With HSE06, we obtain for monoclinic BiLaBa2O6 in C2/m (under uniaxial strain of -4.5% in the [010] direction) a lattice constant a of 10.76 angstrom, a lattice parameter b of 5.909 angstrom, a lattice parameter c of 6.353 angstrom, a crystal density of 7.213 g/cm3, a mean nearest-neighbour (NN) spacing of 2.242 angstrom and a distance from lanthanum to the closest atom in its first coordination shell of 2.335 angstrom.
Calculations on hexagonal SnAlLa in P-6m2 with HISS yield a N(E) within ~0.2 eV of E_F of 0.136 states/eV per atom.
With HSE06, we obtain for monoclinic Be2Si2Bi3Sb in C2 (remark: doubtful: it includes the strain energy of another functional's geometry) an E_f of 0.21 eV per atom.
Calculations on orthorhombic Te2Se in Cmcm with r2SCAN+D3(BJ) yield a crystal density of 5.906 g/cm3, a mean nearest-neighbour (NN) spacing of 2.830 angstrom, a lattice constant a of 5.786 angstrom, a lattice parameter b of 8.118 angstrom, a lattice parameter c of 8.002 angstrom and a minimum nearest-neighbour distance for Te of 2.798 angstrom.
Calculations on rhombohedral SnSb2Te4 in R-3m (-1.2% (0001) biaxial strain) with BEEF-vdW yield a strain energy E_s of 1.932 meV/atom and a ⟨σ_∥⟩ (tension positive) of -0.758 GPa.
With LDA, we obtain for trigonal Ti2CN4 in P-3m1 a lowest zone-center optical phonon frequency (negative if imaginary) of 164.9 cm^-1.
With optB86b-vdW, we obtain for hexagonal InNb4GeN2 in P-6m2 an E_f of -0.76 eV per atom.
Calculations on epsilon-FeSi-type NiSi (under uniaxial strain of +2.4% in the [111] direction) with PBEsol yield a volume per atom of 11.2 Å³ per atom. In the lab, unstrained NiSi (Pnma) shows a volume of 12.15 Å³/atom (diffraction).